formula  space group  case  method  result  experiment
clausthalite (PbSe)  -  -  GGA-PBEsol  lattice constant a 6.104 Å; density 8.359 g/cm³; mean distance to the nearest neighbour 3.052 Å; shortest distance from Se to its first shell of neighbours 3.052 Å; longest distance from Se to its first shell of neighbours 3.052 Å  a = 6.117 Å (cubic), density 8.3 g/cm³ (rock salt, 300 K)
SiSn  P-6m2  -0.8% biaxial strain in the (0001) plane  r²SCAN  lattice constant a 4.198 Å; lattice constant c 7.013 Å; density 4.555 g/cm³; mean distance to the nearest neighbour 2.477 Å; shortest distance from Si to its first shell of neighbours 2.366 Å; longest distance from Si to its first shell of neighbours 2.588 Å  -
FeSi-type CoSi  -  at 3 GPa  GGA-PBEsol  lattice constant a 4.369 Å; density 6.932 g/cm³; mean distance to the nearest neighbour 2.290 Å; shortest distance from Co to its first shell of neighbours 2.290 Å; longest distance from Co to its first shell of neighbours 2.688 Å; change in volume -1.192 %  CoSi (B20, P213) at ambient pressure: a = 4.444 Å; CoSi (cubic, P213) at ambient pressure: density 6.6 g/cm³
cristobalite-type BPO₄  I-4  -  GGA-PBEsol  lattice constant a 4.385 Å; lattice constant c 6.674 Å; density 2.738 g/cm³; mean distance to the nearest neighbour 1.478 Å  a = 4.334 Å (high-cristobalite type), density 2.81 g/cm³
Cd1 Se2 Zn1  P-4m2  -2% uniaxial strain along [001]  GGA-PBEsol  lattice constant a 4.156 Å; lattice constant c 5.797 Å; density 5.567 g/cm³; mean distance to the nearest neighbour 2.496 Å; shortest distance from Zn to its first shell of neighbours 2.457 Å; longest distance from Zn to its first shell of neighbours 2.457 Å  -
Hf1 Pt1 Si1  F-43m  +0.75% biaxial strain in the (111) plane  GGA-PBEsol  lattice constant a 6.068 Å; density 11.95 g/cm³; mean distance to the nearest neighbour 2.608 Å; shortest distance from Si to its first shell of neighbours 2.603 Å; longest distance from Si to its first shell of neighbours 2.635 Å; strain normal to the (111) plane -0.604 %  -
tetragonal rutile SnO₂  -  +1.5% biaxial strain in the (001) plane  GGA-PBEsol  lattice constant a 4.842 Å; lattice constant c 3.181 Å; density 6.710 g/cm³; mean distance to the nearest neighbour 2.071 Å; shortest distance from O to its first shell of neighbours 2.071 Å; longest distance from O to its first shell of neighbours 2.098 Å  unstrained SnO2 (P42/mnm): density 7 g/cm³ (288 to 298 K); unstrained SnO2 (rutile, P42/mnm): a = 4.737, c = 3.186 Å (low temperature)
wurtzite AlN  P6₃mc  +2% biaxial strain in the (0001) plane  GGA-PBEsol  lattice constant a 3.177 Å; lattice constant c 4.925 Å; density 3.162 g/cm³; mean distance to the nearest neighbour 1.910 Å; shortest distance from Al to its first shell of neighbours 1.910 Å; longest distance from Al to its first shell of neighbours 1.916 Å  unstrained AlN (hexagonal, P63mc): density 3.26 g/cm³ (theoretical); unstrained AlN (wurtzite, P63mc): a = 3.111 Å
fluorite-type PtSn₂  Fm-3m  -3% uniaxial strain along [111]  GGA-PBEsol  lattice constant a 6.441 Å; density 10.76 g/cm³; mean distance to the nearest neighbour 2.741 Å; shortest distance from Pt to its first shell of neighbours 2.741 Å; longest distance from Pt to its first shell of neighbours 2.805 Å; mean transverse strain 1.091 %  unstrained PtSn2 (fluorite type (C1), Fm-3m): a = 6.43 Å (298 K)
blue gold (AuIn₂)  -  at 2 GPa  GGA-PBEsol  lattice constant a 6.476 Å; density 10.43 g/cm³; mean distance to the nearest neighbour 2.804 Å; shortest distance from In to its first shell of neighbours 2.804 Å; longest distance from In to its first shell of neighbours 2.804 Å; change in volume -2.622 %  AuIn2 (Fm-3m) at ambient pressure: density 10.3 g/cm³; AuIn2 (fluorite, Fm-3m) at ambient pressure: a = 6.502 Å
Al1 As1 B2 P2  I-4m2  +1% uniaxial strain along [001]  GGA-PBEsol  lattice constant a 3.430 Å; lattice constant c 15.36 Å; density 3.410 g/cm³; mean distance to the nearest neighbour 2.084 Å; shortest distance from As to its first shell of neighbours 2.099 Å; longest distance from As to its first shell of neighbours 2.099 Å  -
2H-SiC  P63mc  -  GGA-PBEsol  lattice constant a 3.075 Å; lattice constant c 5.047 Å; density 3.221 g/cm³; mean distance to the nearest neighbour 1.883 Å; shortest distance from C to its first shell of neighbours 1.883 Å; longest distance from C to its first shell of neighbours 1.897 Å  a = 3.076, c = 5.048 Å (wurtzite, 298 K), density 3.2 g/cm³ (2H wurtzite, single crystal, X-ray density, X-ray diffraction)
L11 PtCu  R-3m  at 15 GPa  GGA-PBEsol  lattice constant a 2.657 Å; lattice constant c 12.43 Å; density 16.95 g/cm³; mean distance to the nearest neighbour 2.577 Å; shortest distance from Pt to its first shell of neighbours 2.577 Å; longest distance from Pt to its first shell of neighbours 2.657 Å  PtCu (hongshiite, R-3m) at ambient pressure: density 15.63 g/cm³; PtCu (L1_1 (rhombohedral, ordered), R-3m) at ambient pressure: a = 2.7, c = 12.9 Å
ZnAl2Te4  I-4  -  GGA-PBEsol  lattice constant a 5.966 Å; lattice constant c 11.79 Å; density 4.986 g/cm³; mean distance to the nearest neighbour 2.638 Å; mean distance from Al to its 4 nearest neighbours 2.637 Å  a = 5.904, c = 12.05 Å (defect chalcopyrite, 298 K, structure assignment uncertain), density 4.95 g/cm³ (defect chalcopyrite, structure uncertain)
cristobalite-type BAsO₄  -  at 10 GPa  GGA-PBEsol  lattice constant a 4.165 Å; lattice constant c 6.849 Å; density 4.185 g/cm³; mean distance to the nearest neighbour 1.501 Å; shortest distance from As to its first shell of neighbours 1.704 Å; longest distance from As to its first shell of neighbours 1.704 Å  BAsO4 (I-4) at ambient pressure: a = 4.466, c = 6.814 Å (diffraction), density 3.64 g/cm³
GaAlP2  P-4m2  -  GGA-PBEsol  lattice constant a 3.857 Å; lattice constant c 5.447 Å; density 3.251 g/cm³; mean distance to the nearest neighbour 2.361 Å; shortest distance from Ga to its first shell of neighbours 2.360 Å; longest distance from Ga to its first shell of neighbours 2.360 Å  -
Ag1 Al2 Ti1  P-6m2  -  GGA-PBEsol  lattice constant a 2.887 Å; lattice constant c 8.902 Å; density 5.418 g/cm³; mean distance to the nearest neighbour 2.776 Å  -
2H-SnS₂  P-3m1  at 3 GPa  PBE+D3(BJ)  lattice constant a 3.632 Å; lattice constant c 5.467 Å; density 4.859 g/cm³; mean distance to the nearest neighbour 2.564 Å; shortest distance from Sn to its first shell of neighbours 2.564 Å; longest distance from Sn to its first shell of neighbours 2.564 Å  SnS2 (CdI2 type (C6), P-3m1) at ambient pressure: a = 3.645 Å; SnS2 (P-3m1) at ambient pressure: density 4.5 g/cm³ (288 to 298 K)
N2 S1 Zr2  P-3m1  -1.5% biaxial strain in the (0001) plane  GGA-PBEsol  lattice constant a 3.538 Å; lattice constant c 6.443 Å; density 5.766 g/cm³; mean distance to the nearest neighbour 2.233 Å; shortest distance from S to its first shell of neighbours 2.784 Å; longest distance from S to its first shell of neighbours 3.119 Å  unstrained N2 S1 Zr2 (P-3m1): a = 3.605, c = 6.412 Å (diffraction)
O4 Si1 Ti1  I-4m2  -1.2% uniaxial strain along [110]  GGA-PBEsol  lattice constant a 3.583 Å; lattice constant c 9.372 Å; density 3.864 g/cm³; mean distance to the nearest neighbour 1.798 Å; shortest distance from Ti to its first shell of neighbours 1.886 Å; longest distance from Ti to its first shell of neighbours 2.029 Å  -
rock-salt RbF  Fm-3m  at 1 GPa  GGA-PBEsol  lattice constant a 5.547 Å; density 4.066 g/cm³; mean distance to the nearest neighbour 2.773 Å; shortest distance from F to its first shell of neighbours 2.773 Å; longest distance from F to its first shell of neighbours 2.773 Å; change in volume -3.321 %  RbF (NaCl structure, Fm-3m) at ambient pressure: a = 5.63 Å (x-ray diffraction); RbF (rock salt, Fm-3m) at ambient pressure: density 3.843 g/cm³ (polycrystal)
Ag2 Na1  Fd-3m  -  GGA-PBEsol  lattice constant a 7.850 Å; density 6.555 g/cm³; mean distance to the nearest neighbour 2.935 Å  a = 7.91 Å (MgCu2 type)
Ti2HfCN2  P3m1  -  GGA-PBEsol  lattice constant a 3.081 Å; lattice constant c 7.493 Å; density 8.473 g/cm³; mean distance to the nearest neighbour 2.151 Å  -
zinc-blende ZnS  -  at 7.5 GPa  GGA-PBEsol  lattice constant a 5.213 Å; density 4.569 g/cm³; mean distance to the nearest neighbour 2.257 Å; shortest distance from S to its first shell of neighbours 2.257 Å; longest distance from S to its first shell of neighbours 2.257 Å; change in volume -7.540 %  ZnS (sphalerite, F-43m) at ambient pressure: density 4.09 g/cm³; ZnS (zinc blende, F-43m) at ambient pressure: a = 5.42 Å (300 K)